{"compound": "NbWGe2Si2", "space_group": "C2/m", "method": "r²SCAN", "e-ph coupling constant": 0.260, "electronic MFP λe (T = 300 K) [nm]": 10.89}
{"compound": "WPt", "space_group": "P4/nmm", "method": "GGA-PBEsol", "density of states within about 0.2 eV of the Fermi energy [states/eV per atom]": 0.556, "average band velocity magnitude at EF [10⁵ m/s]": 5.333, "isotropic shear modulus μ (Hill approximation) [GPa]": 102.1, "E_Hill [GPa]": 274.9, "c11 [GPa]": 566.3, "c12 [GPa]": 109.3}
{"compound": "ordered CdS0.6Te0.4", "space_group": "I-4m2", "method": "LAK", "effective mass of electrons [m₀]": 0.13}
{"compound": "CdZrZnSn", "space_group": "Pmmm", "method": "r²SCAN+D3(BJ)-ATM", "E_f [eV/atom]": -0.30}
{"compound": "ordered Hg0.125Cd0.125Zn0.75Se", "space_group": "P-42m", "method": "HSE", "calculated minimum direct energy gap [eV]": 1.801}
{"compound": "V3Fe", "space_group": "Pm-3n", "system": "under biaxial strain of -1.5% in the (001) plane", "method": "PET-OMat-S (machine-learned potential)", "remark": "without LO-TO splitting", "top zone-centre optical mode [cm^-1]": 374}
{"compound": "Mg3NSb", "space_group": "Pm-3m", "method": "r²SCAN", "calculated bandgap energy [eV]": 1.20, "lab value": "Mg3NSb (Pm-3m): smallest direct gap 1.3 eV (film, 295 K, optical absorption onset)"}
{"compound": "ordered Cd0.25Hg0.25Zn0.5Te0.75Se0.25", "space_group": "Cm", "method": "HSE", "calculated bandgap energy [eV]": 1.13}
{"compound": "TaGe2", "space_group": "P6_222", "method": "GGA-PBEsol", "volume per atom [A^3/atom]": 15.8, "lab value": "volume 15.79 Å³/atom (diffraction)"}
{"compound": "LuInP2O8", "space_group": "I-4m2", "method": "LDA", "calculated bandgap energy [eV]": 3.80}
{"compound": "IrCu3", "space_group": "P-6m2", "method": "GGA-PBEsol", "resistivity ρ at 300 K [micro-ohm cm]": 8.6}
{"compound": "Nb6Cu3Ag", "space_group": "Amm2", "system": "under biaxial strain of -2.25% in the (010) plane", "method": "SG4", "calculated bandgap energy [eV]": 0.00}